Computed values

PtThSe (P4/nmm)
functional: linear response in PBEsol
electron-phonon coupling λ: 0.28

CsCl-type LaTl (Pm-3m)
functional: linear response in PBEsol
electron-phonon coupling λ: 0.52

La2Th (R-3m)
functional: linear response in PBEsol
electron-phonon coupling λ: 0.91

LaRu2Ga2H (P4/mmm)
functional: linear response in PBEsol
electron-phonon coupling λ: 1.34

BaZr2P3 (P-3m1)
functional: linear response in PBEsol
electron-phonon coupling λ: 0.36

TiTc (Pm-3m)
functional: linear response in PBEsol
electron-phonon coupling λ: 0.41

AuCdPb (F-43m)
functional: linear response in PBEsol
electron-phonon coupling λ: 0.42

ScMo2B6 (R-3m)
functional: linear response in PBEsol
electron-phonon coupling λ: 0.74

Li2RhH3 (Immm)
functional: linear response in PBEsol
electron-phonon coupling λ: 0.33

NaAu4Hg (F-43m)
functional: linear response in PBEsol
electron-phonon coupling λ: 0.43

ThOs2 (Fd-3m)
functional: linear response in PBEsol
electron-phonon coupling λ: 0.79

Ti2HgC (P6_3/mmc)
functional: linear response in PBEsol
electron-phonon coupling λ: 0.23

LiSn (P4/mmm)
functional: linear response in PBEsol
electron-phonon coupling λ: 0.56

TaRuRh2 (P4/mmm)
functional: linear response in PBEsol
electron-phonon coupling λ: 0.41

SrLa5Cd2 (P4/mmm)
functional: linear response in PBEsol
electron-phonon coupling λ: 1.51

Ra3Au2 (P4/mbm)
functional: linear response in PBEsol
electron-phonon coupling λ: 0.20

RbBi2 (Fd-3m)
functional: linear response in PBEsol
electron-phonon coupling λ: 0.91
observed: electron–phonon coupling constant 0.82 (single crystal, by McMillan's formula, McMillan formula from measured Tc and calorimetric Debye temperature)

Th4C3P (Pm-3m)
functional: linear response in PBEsol
electron-phonon coupling λ: 0.66

NaLi4 (I4/m)
functional: linear response in PBEsol
electron-phonon coupling λ: 0.33

BaOs2P2 (I4/mmm)
functional: linear response in PBEsol
electron-phonon coupling λ: 0.28

Sr2Pd2Cd (Immm)
functional: linear response in PBEsol
electron-phonon coupling λ: 0.20

LaTh2 (Immm)
functional: linear response in PBEsol
electron-phonon coupling λ: 0.90

Pb2InTe3 (P-3m1)
functional: linear response in PBEsol
electron-phonon coupling λ: 0.98

molybdenum phosphide (P6_3/mmc)
functional: linear response in PBEsol
electron-phonon coupling λ: 0.46